Computed values

PBE gives the (010) surface plane of clinosafflorite (CoAs2) (11.6 Å thick film) an ionization potential (IP) of 4.9 eV.
PBEsol gives a (100)-oriented orthorhombic TaWN2 surface in Pmn2_1, orthorhombic (4.6 Å thick film) an average nearest-neighbor distance of 1.955 Å, a slab thickness between the outermost nuclei of 3.567 Å and a closest atom–atom distance of 1.902 Å.
r2SCAN predicts that a (001)-oriented S-phase MgCuAl2 surface (14.1 Å thick film) has a density of electronic states g(E) within roughly 0.2 eV on either side of the Fermi level of 0.346 states/eV per atom.
PBEsol gives cubic Cu3Ni in Pm-3m, cubic a density of electronic states g(E) within roughly 0.2 eV on either side of the Fermi level of 0.520 states/eV per atom.
mBJ gives monoclinic YSc2Al3N6 in P2/m, monoclinic an orientationally averaged effective hole mass (harmonic average) of 0.410 m₀.
PBEsol gives the (11-20) surface of Si2CGe in P3m1 (8.6 Å film) an EA of 4.5 eV.
r2SCAN predicts that the point defect Te_Bi in cubic Na3Bi in Fm-3m, cubic (site fraction 1/8) (remark: doubtful: it includes the strain energy of another functional's geometry) has a ΔE_sub of -0.7 eV.
HSE06 gives a free-standing 2D crystal of In4TeS3 (remark: doubtful) an ionization potential (IP) of 6.1 eV.
LDA predicts that CuPt-ordered In2AsSb has a lattice parameter along the a axis of 4.399 Å, a unit-cell parameter c of 21.58 Å, a density of 5.873 g cm⁻³, an average nearest-neighbor distance of 2.651 Å and a closest atom–atom distance of 2.603 Å.
PBEsol gives the (110) surface of rutile GeO2 in P42/mnm (12.5 Å film) an ionization potential (IP) of 7.9 eV.
PBEsol+D3(BJ) predicts that a (100)-oriented tetragonal BaCuSbF surface in P4/nmm, tetragonal (6.8 Å thick film) (remark: doubtful: it includes the strain energy of another functional's geometry) has a surface energy γ of 1.0 J/m^2.
PBE gives Ga substituting for Zn in Mg3ZnO4 in Pm-3m (1 in 4) a ΔE_sub of 1.1 eV.
LDA predicts that a (11-20)-oriented anti-CdI2-type Ti2O surface in P-3m1, trigonal (7.4 Å thick film) has a work function Φ of 3.4 eV.
PBE predicts that rhombohedral Sc2In2Al3GaO12 in R3, rhombohedral (remark: doubtful) has an orientationally averaged effective hole mass (harmonic average) of 3.085 m₀.
PBE gives a (11-20)-oriented trigonal GaAl2P3 surface in P3m1, trigonal (9.7 Å thick film) (remark: doubtful: it includes the strain energy of another functional's geometry) a surface energy γ of 0.9 J/m^2.
SCAN predicts that a (11-20) slab of LaLuO3 (with a thickness of about 8 Å, orientation given in the ordered crystal's own axes) has a computed E_g^dir of 3.570 eV.
HSE06@PBE gives the (010) surface of monoclinic ZrO2 in P21/c (10.5 Å film) a computed E_g of 3.5 eV. In the lab, bulk ZrO2 (P21/c) shows a band gap of 5.5 eV.
PBE+D3(BJ) gives a free-standing 2D crystal of orthorhombic WMoSe4 in Pmma, orthorhombic (3-layer) an EA of 4.0 eV.
PBE0 gives the point defect In_Mo in molybdenite (MoS2) in P6_3/mmc, hexagonal (site fraction 1/8) a computed energy gap between occupied and unoccupied states of 0.657 eV, a net magnetic moment of the simulation cell (spin only) of 1 Bohr magnetons and a largest local spin magnetic moment μ_spin of 0.174 Bohr magnetons.
r2SCAN predicts that a (010)-oriented orthorhombic TiSiO4 surface in Cmmm, orthorhombic (6.3 Å thick film) has an EA of 6.2 eV.
PBEsol predicts that the (110) surface of B2 ScRu in Pm-3m (18.2 Å film) has a density of electronic states g(E) within roughly 0.2 eV on either side of the Fermi level of 0.986 states/eV per atom.
HSE06 predicts that C in Ia-3 has a computed widest band gap in the vicinity of the Fermi level of 3.678 eV and a computed energy gap between occupied and unoccupied states of 3.678 eV. Experimentally, C (phase not stated) has a band gap of 5.5 eV (indirect).
PBE predicts that a (100)-oriented tetragonal RuO2 surface in P4_2/mnm, tetragonal (6.7 Å thick film) (remark: doubtful: it includes the strain energy of another functional's geometry) has a surface energy γ of 1.4 J/m^2.
PBEsol predicts that a (100) slab of InBi (~12 Å thick, outermost Bi replaced by As) (remark: doubtful) has a density of electronic states g(E) within roughly 0.2 eV on either side of the Fermi level of 0.286 states/eV per atom.